Simulation summary

HfTiNb2C2N2 (P3m1, trigonal), under uniaxial strain of +2% in the [11-20] direction / r2SCAN meta-GGA / calculated electronic band gap: 0.00 eV
MoMnNi2 (P4/mmm, tetragonal) / DFT (PBE) (remark: not the ground state; without LO-TO splitting) / ω_max(Γ): 254 cm^-1
Li4TiO4 (Cmcm, orthorhombic), under uniaxial strain of -0.5% in the [001] direction / PBE+U / calculated minimum direct energy gap: 5.024 eV
CsErSe4 (P4/nbm, tetragonal) / HSE06 hybrid DFT (remark: not the ground state) / net magnetic moment μ: 0.50 μB per atom
BaSrZr2O6 (Pmm2, orthorhombic) / rigid-ion Morse (force field) (remark: doubtful; without LO-TO splitting) / ω_max(Γ): 871 cm^-1
Ca2P (R-3m, rhombohedral) / DFT-LDA / DOS near EF (about ±0.2 eV): 0.687 states/eV per atom / mean Fermi velocity ⟨vF⟩: 2.686 10⁵ m/s
rock-salt InN (Fm-3m, cubic) / SevenNet-l3i5 (machine-learned potential) / Voigt–Reuss–Hill shear modulus: 84.75 GPa / Young's modulus E in the Hill approximation: 214.9 GPa / elastic modulus C11: 254.4 GPa / elastic modulus C12: 104.4 GPa / elastic modulus C44: 91.98 GPa / Hill-averaged Poisson ratio: 0.268
InPS4 (I-4, tetragonal) / GLLB-SC / calculated electronic band gap: 4.04 eV; vs measured: band gap = 3.44 eV